{"formula": "Zn3Rh2Y", "sg": "P6/mmm", "xc": "SevenNet-l3i5 (machine-learned potential)", "elastic constant C44 [GPa]": 51.72, "Poisson's ratio (Hill average)": 0.375, "longitudinal speed of sound in a polycrystal [km/s]": 4.665, "transverse speed of sound in a polycrystal [km/s]": 2.087, "elastic Debye temperature [K]": 271.2}
{"formula": "SnGe4Pb", "sg": "P3m1", "xc": "PET-OMAD-S (machine-learned potential)", "shear modulus (Hill average) [GPa]": 22.21, "Young's modulus (Hill average) [GPa]": 57.76, "elastic constant C11 [GPa]": 80.31, "elastic constant C12 [GPa]": 33.22, "elastic constant C13 [GPa]": 28.99, "elastic constant C33 [GPa]": 90.65}
{"formula": "In3CuLa4", "sg": "Pmm2", "case": "+0.5% [010] uniaxial strain", "xc": "HSE06", "volume [Å³ per atom]": 31}
{"formula": "Cs2SeF2Br3Cl", "sg": "Fmm2", "xc": "LDA", "remark": "doubtful: the cell and its end members may not have kept one structure", "energy of mixing from Cs2SeF2Cl4 and Cs2SeF2Br4 in the I4/mmm structure [meV/atom]": 2.603}
{"formula": "Ti3Co2Ir3", "sg": "P-62m", "xc": "HSE06", "remark": "without LO-TO splitting", "highest zone-center phonon [cm⁻¹]": 292}
{"formula": "Cd4Mg2TeSSe4", "sg": "C2/m", "case": "-1.5% (001) biaxial strain", "xc": "SevenNet-l3i5 (machine-learned potential)", "remark": "without LO-TO splitting", "highest zone-center phonon [cm⁻¹]": 238}
{"formula": "ordered Ni2Sn0.5Si0.5O4", "sg": "F-43m", "case": "at a pressure of 8 GPa", "xc": "PBEsol", "volume [Å³ per atom]": 10}
{"formula": "ordered Sn0.5Ge3.5C", "sg": "I-4m2", "case": "(100) plane strained biaxially by +2%, remaining dimensions unchanged", "xc": "r²SCAN", "lowest optical phonon at the zone centre (negative if imaginary) [cm⁻¹]": 45.84}
{"formula": "VBi2SbO8", "sg": "I-4", "case": "at a pressure of 5 GPa", "xc": "DD-r2SCANH", "calculated smallest direct gap [eV]": 3.798}
{"formula": "Sn3HgPb2Se6", "sg": "C2/m", "xc": "ωB97X", "calculated band gap [eV]": 4.4}
{"formula": "beryllium telluride", "sg": "F-43m", "case": "+1.5% (111) biaxial strain", "xc": "PBEsol on HSE06 bands + spin-orbit coupling", "electron mobility at 300 K (mean over directions) [cm²/(V s)]": 310.6, "electron mobility at 300 K (in the strained plane, on average) [cm²/(V s)]": 331.5, "electron mobility at 300 K (normal to the strained plane) [cm²/(V s)]": 268.9, "hole mobility at 300 K (mean over directions) [cm²/(V s)]": 581.3, "hole mobility at 300 K (in the strained plane, on average) [cm²/(V s)]": 389.8, "hole mobility at 300 K (normal to the strained plane) [cm²/(V s)]": 964.3, "expt.": "unstrained BeTe (zincblende, F-43m): hole mobility = 20 cm²/(V s) (298 K)"}
{"formula": "ordered Zr0.5Ti0.5NbN2", "sg": "Pmmm", "xc": "PBEsol", "elastic Debye temperature [K]": 703.9}
{"formula": "InScYN3", "sg": "P2/m", "xc": "PBEsol", "remark": "doubtful", "static dielectric constant": 96}
{"formula": "ZnCdMgO3", "sg": "P3m1", "xc": "PBEsol", "shear modulus (Hill average) [GPa]": 28.03, "Young's modulus (Hill average) [GPa]": 77.97, "elastic constant C11 [GPa]": 162.6, "elastic constant C12 [GPa]": 90.31, "elastic constant C13 [GPa]": 88.08}
{"formula": "zirconium nitride", "sg": "P-62m", "xc": "PBEsol", "volume [Å³ per atom]": 13, "expt.": "ZrN (Fm-3m): volume = 11.99 Å³/atom (diffraction)"}
{"formula": "W3Mo3Nb4Ta2", "sg": "I4/mmm", "xc": "HSE06", "formation energy [eV per atom]": -0.1}